formula, space group, case, method, remark, formation energy [eV per atom], lab value
triclinic PbSbVO₅, P1̄, -, PBE+U, -, -2.0, -
TiNbRu4Al2, R-3m, -, r2SCAN+rVV10, doubtful: it includes the strain energy of another functional's geometry, -0.8, -
monoclinic yttrium scandium indium nitride YSc₂In₃N₆, C2/m, -, PBE, doubtful: it includes the strain energy of another functional's geometry, -0.7, -
HfSiCSn, R3m, -, r2SCAN, doubtful: it includes the strain energy of another functional's geometry, 0.2, -
In4PAs3, Pmm2, -, PBEsol, -, -0.2, -
MgCdS10, C2/m, -, PBE+D3(BJ), -, -0.2, -
tetragonal lithium cobalt copper oxide Li₂CoCuO₄, I4̄m2, -, PBEsol, -, -1.3, -
CsMn2P2, I4/mmm, spins ferromagnetic, r2SCAN, doubtful: it includes the strain energy of another functional's geometry, -0.5, -
Zr3Si5C8, P-4, -, MS2, -, 0.0, -
tetragonal Ti₃C₂F, P4̄m2, -, r2SCAN, doubtful: it includes the strain energy of another functional's geometry, -1.0, -
Cd2HfZrO6, P4/mmm, -, WC, -, -2.3, -
monoclinic cadmium iron fluoride CdFeF₅, P2₁/c, -, PBE+U, -, -2.6, -
tetragonal tantalum tetratelluride, P4/mcc, -, PBEsol, -, -0.3, -
orthorhombic SbB₃N₄, Pmm2, -, MACE-MPA-0 (machine-learned potential), doubtful: it includes the strain energy of another functional's geometry, -0.1, -
CuMnCl4, Cmmm, -, PET-OMat-S (machine-learned potential), doubtful: it relaxed to a cell whose proportions differ from the given one's by over 8%, -1.0, -
tetragonal rubidium lanthanum zirconium oxide RbLaZr₂O₆, P4/mmm, -, SevenNet-l3i5 (machine-learned potential), -, -3.1, -
InSbNAs, R3m, -, PBEsol, -, 0.3, -
WTe2, R3m, -, r2SCAN+rVV10, -, -0.1, "WTe2 (Pmn21): formation enthalpy -38 kJ/mol, or -0.131 eV/atom (single crystal, 298.15 K, fluorine combustion calorimetry)"
hexagonal palladium gold nickel germanide Pd₂AuNiGe₂, P6̄m2, -, PBEsol, -, -0.2, -
Mn2TiMoO7, Cm, -, PBEsol, -, -2.1, -
YbTiWO6, P4mm, -, PBE, -, -2.7, -
Ga5BP6, Cm, -, revPBE, doubtful: it includes the strain energy of another functional's geometry, -0.3, -
orthorhombic lithium tantalate, Cmcm, -, PBE, doubtful: it includes the strain energy of another functional's geometry, -2.6, "LiTaO3 (rhombohedral, R3c): formation enthalpy -1416 kJ/mol (powder, 298 K, oxide melt solution calorimetry with thermochemical cycle)"
hexagonal tantalum vanadium nitride Ta₂VN₃, P6̄, -, LDA, -, -1.5, -